{"formula": "AgCu2Sn", "sg": "Amm2", "xc": "DFT (LDA)", "near-Fermi-level density of states (DOS, window half-width ≈ 0.2 eV) [states/eV per atom]": 0.263}
{"formula": "ZnInAsS", "sg": "R3m", "xc": "N12-SX", "calculated bandgap [eV]": 1.04}
{"formula": "In6GaP2As5", "sg": "R3m", "xc": "PET-OMAD-S (machine-learned potential)", "formation enthalpy [eV per atom]": -0.19}
{"formula": "rock-salt CaO", "case": "-1% biaxial strain in the (111) plane", "experiment": "unstrained CaO (Fm-3m): volume = 13.92 Å³/atom (298 K, diffraction)", "xc": "DFT (r2SCAN)", "cell volume per atom [Å^3/atom]": 13.7}
{"formula": "Be4MgSe4Te", "sg": "Imm2", "xc": "PET-OMat-S (machine-learned potential)", "lowest zone-center optical phonon frequency (negative if imaginary) [cm⁻¹]": 50.00}
{"formula": "WRh3", "sg": "P63/mmc", "xc": "DFT (LDA)", "near-Fermi-level density of states (DOS, window half-width ≈ 0.4 eV) [states/eV per atom]": 0.690}
{"formula": "NaO3", "sg": "P21", "experiment": "NaO3 (Imm2): volume = 13.33 Å³/atom (diffraction)", "xc": "MACE-MPA-0 (machine-learned potential)", "cell volume per atom [Å^3/atom]": 14.9}
{"formula": "La2MoWN6", "sg": "Pm", "xc": "BEEF-vdW", "remark": "doubtful: this method may have relaxed the cell to another structure than the given one", "cell volume per atom [Å^3/atom]": 13.8}
{"formula": "PtTe2", "sg": "P-3m1", "case": "-0.8% biaxial strain in the (0001) plane", "xc": "DFT-PBEsol", "remark": "doubtful: it relaxed to a cell whose proportions differ from the given one's by over 8%", "near-Fermi-level density of states (DOS, window half-width ≈ 0.2 eV) [states/eV per atom]": 0.427, "average vF [10⁵ m/s]": 5.852, "strain energy [meV/atom]": 1.821, "average in-plane normal stress (+ tensile, − compressive) [GPa]": -1.351}
{"formula": "Co2Cu2Al", "sg": "I4/mmm", "xc": "WC", "total magnetic moment per atom [μ_B/atom]": 0.25}
{"formula": "K2NiF4-type Ca2SiO4", "case": "+2% biaxial strain in the (100) plane", "xc": "PBE0", "remark": "without LO-TO splitting", "highest Γ-point phonon frequency [cm⁻¹]": 782}
{"formula": "Fe3Ir", "sg": "Pm-3n", "xc": "PBEsol+DMFT", "largest paramagnetic-state d-shell local moment at long times [μ_B]": 2.123, "highest instantaneous on-site magnetic moment of the d electrons [μ_B]": 2.549}
{"formula": "chalcopyrite MgSiP2", "sg": "I-42d", "case": "on the lattice of CdSiP2", "experiment": "unstrained MgSiP2 (chalcopyrite, I-42d): band gap = 2.03 eV (298 K, pseudodirect, E perpendicular to c, photoconductivity)", "xc": "DFT-PBEsol", "calculated smallest valence-to-conduction band gap at the same k-point [eV]": 1.408}
{"formula": "FeRh3Al2", "sg": "P4/mmm", "case": "+3% uniaxial strain along [100]", "xc": "DFT (r2SCAN)", "total magnetic moment per atom [μ_B/atom]": 0.74}
{"formula": "ZnAl2Se4", "sg": "P-42m", "case": "+0.75% uniaxial strain along [110]", "xc": "DFT (r2SCAN)", "strain energy [meV/atom]": 0.381, "uniaxial stress (tension positive) [GPa]": 0.677}
{"formula": "AuCu2In", "sg": "I-4m2", "xc": "DFT-PBEsol", "remark": "without LO-TO splitting", "highest Γ-point phonon frequency [cm⁻¹]": 180}
{"formula": "Y6Cd2AlIn3", "sg": "I4mm", "xc": "hybrid DFT (HSE06)", "calculated bandgap [eV]": 0.00}
{"formula": "TiNbMoAl5", "sg": "P4/mmm", "xc": "optB88-vdW", "remark": "doubtful: it includes the strain energy of another functional's geometry", "formation enthalpy [eV per atom]": -0.27}
{"formula": "Mg2Cd2HgSeTe4", "sg": "Cm", "case": "-2% biaxial strain in the (010) plane", "xc": "SCAN+rVV10", "strain energy [meV/atom]": 6.110, "average in-plane normal stress (+ tensile, − compressive) [GPa]": -1.397}
{"formula": "Hg7Sn", "sg": "Fm-3m", "xc": "DFT (r2SCAN)", "formation enthalpy [eV per atom]": 0.07}
{"formula": "Y3As2Bi", "sg": "P-3m1", "xc": "PET-OMat-S (machine-learned potential)", "shear modulus (VRH average) [GPa]": 37.34, "Young's modulus (Voigt–Reuss–Hill average) [GPa]": 94.05, "elastic tensor component C11 [GPa]": 108.4, "elastic tensor component C12 [GPa]": 36.01, "elastic tensor component C13 [GPa]": 48.07, "elastic tensor component C33 [GPa]": 105.2}
{"formula": "CsCl-type YCu", "experiment": "C11 = 113.4 GPa (300 K, experiment quoted from Morris et al. 2004), C12 = 48.4 GPa (300 K, experiment quoted from Morris et al. 2004), C44 = 32.3 GPa (300 K, experiment quoted from Morris et al. 2004)", "xc": "PET-OMAD-S (machine-learned potential)", "shear modulus (VRH average) [GPa]": 33.67, "Young's modulus (Voigt–Reuss–Hill average) [GPa]": 87.45, "elastic tensor component C11 [GPa]": 111.9, "elastic tensor component C12 [GPa]": 52.62, "elastic tensor component C44 [GPa]": 36.68, "max. Γ phonon freq. (computed cell) [cm⁻¹]": 167.6}
{"formula": "Ca2CdBi2", "sg": "Cmc21", "xc": "hybrid DFT (HSE06)", "formation enthalpy [eV per atom]": -0.77}
{"formula": "TiHf2S4Se2", "sg": "P-3m1", "xc": "rVV10", "shear modulus (VRH average) [GPa]": 24.12, "Young's modulus (Voigt–Reuss–Hill average) [GPa]": 59.89, "elastic tensor component C11 [GPa]": 123.4, "elastic tensor component C12 [GPa]": 27.76, "elastic tensor component C13 [GPa]": 12.17, "elastic tensor component C33 [GPa]": 44.05}